Calculated properties

HSE06@PBE predicts that the point defect V_Hf× in anatase hafnium oxide (I4_1/amd) (30-atom host supercell) has a calculated widest gap near the Fermi level of 4.115 eV, a calculated gap between filled and empty levels of 1.719 eV, a net spin moment of the cell of 4 μB and a largest spin moment on one atom of 0.376 μB. Experiment gives undoped HfO2 (phase not stated) a band gap of 5.5 eV (approximate).

DFT-HSE06 gives the point defect V_Cu× (5-fold site) in CuLiO (C2/m) (24-atom host supercell) a calculated widest gap near the Fermi level of 1.940 eV, a calculated gap between filled and empty levels of 0.000 eV, a net spin moment of the cell of 0.999 μB and a largest spin moment on one atom of 0.243 μB.

revTPSS predicts that the point defect V_N× in Nowotny–Juza lithium zinc nitride (48-atom host supercell) has a calculated widest gap near the Fermi level of 1.184 eV and a calculated gap between filled and empty levels of 0.000 eV. Experiment gives undoped LiZnN (F-43m) a band gap of 1.91 eV (at an unstated temperature).

DFT-PBEsol predicts that O3-RhNaO2 (+0.75% biaxial strain in the (0001) plane) has a calculated widest gap near the Fermi level of 1.139 eV and a calculated gap between filled and empty levels of 1.139 eV. In the lab, unstrained RhNaO2 (R-3m) shows a band gap of 1.8 eV (298 K, UV-vis diffuse reflectance).

DFT-r2SCAN predicts that a neutral Se vacancy (site 2 of 3) in Zn2SSe (P3m1) (36-atom cell) has a calculated widest gap near the Fermi level of 1.907 eV and a calculated gap between filled and empty levels of 1.907 eV.

DFT-PBE predicts that Pt3SnS4Se4 (P2/m) has a calculated widest gap near the Fermi level of 0.228 eV and a calculated gap between filled and empty levels of 0.228 eV.

DFT-PBEsol predicts that an isolated sheet of ScTeCl (biaxially strained in-plane by +1%) has a calculated widest gap near the Fermi level of 0.909 eV and a calculated gap between filled and empty levels of 0.909 eV.

r2SCAN+rVV10 gives a neutral Ge vacancy (site 1 of 2) in HfGe2SiO8 (P2) (24-atom cell) a calculated widest gap near the Fermi level of 3.310 eV and a calculated gap between filled and empty levels of 0.020 eV.

DFT-PBE predicts that Bi substituting for Mo in a sheet of WMoS4 (25% Bi) has a calculated widest gap near the Fermi level of 0.532 eV and a calculated gap between filled and empty levels of 0.000 eV.

r2SCAN+rVV10 predicts that Cd6S3Te2Se (P31m) has a calculated widest gap near the Fermi level of 0.681 eV and a calculated gap between filled and empty levels of 0.681 eV.

DFT-PBEsol predicts that the point defect Zn_i× in Zn4CdMgO6 (Pmm2) (24-atom host supercell) has a calculated widest gap near the Fermi level of 0.288 eV and a calculated gap between filled and empty levels of 0.164 eV.

PBE+U gives the point defect La_Sr in SnTiSrBaO6 (F-43m) (1 of 4 replaced) a calculated widest gap near the Fermi level of 2.975 eV and a calculated gap between filled and empty levels of 0.000 eV.